PET-OMAD-S (machine-learned potential) predicts that wurtzite Si0.5Ge0.5 (-2.4% biaxial strain in the (11-20) plane) has an atomic volume of 21 Å³ per atom.
PBE+U predicts that EuV6Ge6 in P6/mmm, No. 191 has an atomic volume of 16 Å³ per atom.
MACE-MPA-0 (machine-learned potential) predicts that InAl2As3 in P3m1, No. 156 (-1% biaxial strain in the (0001) plane) has an atomic volume of 25 Å³ per atom.
PET-OMat-S (machine-learned potential) gives YCo2Si2 in I4/mmm an atomic volume of 15 Å³ per atom.
GGA-PBEsol gives Cr4ZnSiC2 in P-6m2 (-0.8% biaxial strain in the (0001) plane) an atomic volume of 10 Å³ per atom.
GGA-PBEsol gives ordered Ge0.375Si0.625 in Pmm2, No. 25 (+3% biaxial strain in the (001) plane) an atomic volume of 22 Å³ per atom.
GFN1-xTB (tight binding) predicts that InGa2As3 in P63mc, No. 186 has an atomic volume of 25 Å³ per atom.
LDA gives Ge2BiInTe5 in R3m, No. 160 an atomic volume of 29 Å³ per atom.
PBE+U gives Cs2Co2ZnO4 in C2/c, No. 15 an atomic volume of 17 Å³ per atom.
PET-OMAD-S (machine-learned potential) gives Sc2Cd2CP2 in P-6m2 an atomic volume of 19 Å³ per atom.
GGA-PBEsol predicts that KLaHf2O6 in Amm2, No. 38 has an atomic volume of 14 Å³ per atom.
PET-OMat-S+D3(BJ) (machine-learned potential) gives KCoO2 in Cmme, No. 67 (+3% biaxial strain in the (001) plane) an atomic volume of 15 Å³ per atom. In experiments on unstrained KCoO2 (P4/nmm), the volume is 14.36 Å³/atom (diffraction).
GGA-PBEsol gives LaPd2P2 in I4/mmm, No. 139 an atomic volume of 17 Å³ per atom.
CHGNet 0.3.0 (machine-learned potential) predicts that Ti3C2Si in P63/mmc has an atomic volume of 12 Å³ per atom. Experimentally, it has a volume of 11.89 Å³/atom (diffraction).
GGA-PBEsol gives Na2WTlF6 in Fm-3m, No. 225 an atomic volume of 20 Å³ per atom.
WC predicts that Cu5FBr4 in I4/mmm (at 9 GPa) has an atomic volume of 16 Å³ per atom.
MACE-MPA-0 (machine-learned potential) gives BaReO3 in Pm-3m (+1% biaxial strain in the (111) plane) an atomic volume of 14 Å³ per atom.
r²SCAN predicts that TlSe-type InGaSe2 in I4/mcm (-1.5% biaxial strain in the (110) plane) has an atomic volume of 26 Å³ per atom.
LDA predicts that GaAlPAs in Pmm2, No. 25 has an atomic volume of 21 Å³ per atom.
LDA gives TiGe in Fm-3m, No. 225 an atomic volume of 16 Å³ per atom.
PET-OMat-S (machine-learned potential) gives Ta2WCrN2 in P4mm, No. 99 an atomic volume of 12 Å³ per atom.
PET-MAD-S 1.6 (machine-learned potential) gives Zr2TaNbN4 in Pmm2, No. 25 an atomic volume of 11 Å³ per atom.
GGA-PBE gives ScTaFe3Pt3 in P-4m2, No. 115 (+1% biaxial strain in the (001) plane) an atomic volume of 15 Å³ per atom.
SevenNet-0 (machine-learned potential) gives Ti2YScO6 in P3m1, No. 156 (at 1.5 GPa) an atomic volume of 11 Å³ per atom.